Simulation summary

HSE06@PBE run on In6TeS5, sheet, -1.5% uniaxial strain along a shortest lattice vector finished: calculated energy gap = 2.8 eV
HSEsol run on HfSiO4 (space group No. 65) finished: calculated energy gap = 3.5 eV [lab value: HfSiO4 (amorphous): band gap = 6.0 eV]
WC run on Ti7C3N4 (space group No. 107) finished: calculated energy gap = 0.0 eV
PBEsol+D3(BJ) run on AlIn2P2As (space group No. 156) finished: calculated energy gap = 0.8 eV
GW (G0W0@PBE) run on rutile HfO2 finished: calculated energy gap = 5.7 eV [lab value: HfO2 (phase not stated): band gap = 5.5 eV]
r2SCAN run on Ge3N4 (space group No. 220) finished: calculated energy gap = 2.4 eV
HSE06@PBE run on thortveitite-type Zn2P2O7, 3 GPa finished: calculated energy gap = 6.1 eV
PBEsol run on Mg3ZnO4 (magnesium zinc oxide) (space group No. 25), -1.5% isotropic strain within the (010) plane finished: calculated energy gap = 1.9 eV
PBEsol run on TiO2 (space group P3221), +0.8% biaxial strain in the (0001) plane finished: calculated energy gap = 3.3 eV [lab value: unstrained TiO2 (I41/amd): band gap = 3.31 eV (powder, diffuse reflectance)]
GW (G0W0@LDA) run on Mg2STe (space group No. 156), +2% isotropic strain within the (11-20) plane finished: calculated energy gap = 2.3 eV
rSCAN run on CuAlCl4 (copper aluminum chloride) (space group No. 112) finished: calculated energy gap = 3.1 eV [lab value: optical gap = 4.3 eV (powder, diffuse reflectance edge)]
LDA run on Hf5NbN6 (hafnium niobium nitride) (space group No. 164), +1% isotropic strain within the (0001) plane finished: calculated energy gap = 0.0 eV
r2SCAN run on intermetallic V12AlSn3 (space group No. 47), +1.5% isotropic strain within the (100) plane finished: calculated energy gap = 0.0 eV
GFN1-xTB (tight binding) run on W2MoS6 (tungsten molybdenum sulfide), two-dimensional crystal, uniaxially strained in-plane by +1.6%, normal to a shortest lattice vector finished: calculated energy gap = 1.7 eV
rev-vdW-DF2 run on PbBr2 (lead bromide) (space group No. 164) finished: calculated energy gap = 2.3 eV [lab value: PbBr2 (Pnma): band gap = 4.1 eV (8 K, two-photon excitation spectroscopy)]
HSE06 run on Sc4InN5 (scandium indium nitride) (space group No. 87) finished: calculated energy gap = 2.0 eV
r2SCAN run on CuBiCl4 (copper bismuth chloride) (space group No. 166) finished: calculated energy gap = 0.8 eV
HSE06@PBE run on spinel In2ZnO4 (space group No. 227), -1.2% strain applied along the [001] axis finished: calculated energy gap = 2.6 eV
r2SCAN run on HfBaO2S (space group No. 123) finished: calculated energy gap = 2.5 eV
r2SCAN+D3(BJ) run on Ga4As3P (space group Cm), -1% biaxial strain in the (001) plane finished: calculated energy gap = 1.2 eV [lab value: Ga4As3P (alloy, F-43m): band gap = 1.72 eV (film, photoluminescence)]
PBE run on intermetallic Ti2WAl5 (space group No. 25), -2% isotropic strain within the (001) plane finished: calculated energy gap = 0.0 eV
HSE06 run on rocksalt NaCl finished: calculated energy gap = 6.6 eV [lab value: band gap = 8.8 eV (cubic)]
vdW-DF2 run on HfTaC2 (hafnium tantalum carbide) (space group No. 166) finished: calculated energy gap = 0.0 eV
PW91 run on Pb2Sn6SSe5Te2 (space group No. 6) (remark: doubtful: the k-points may have missed a band edge, or a crossing of bands) finished: calculated energy gap = 0.8 eV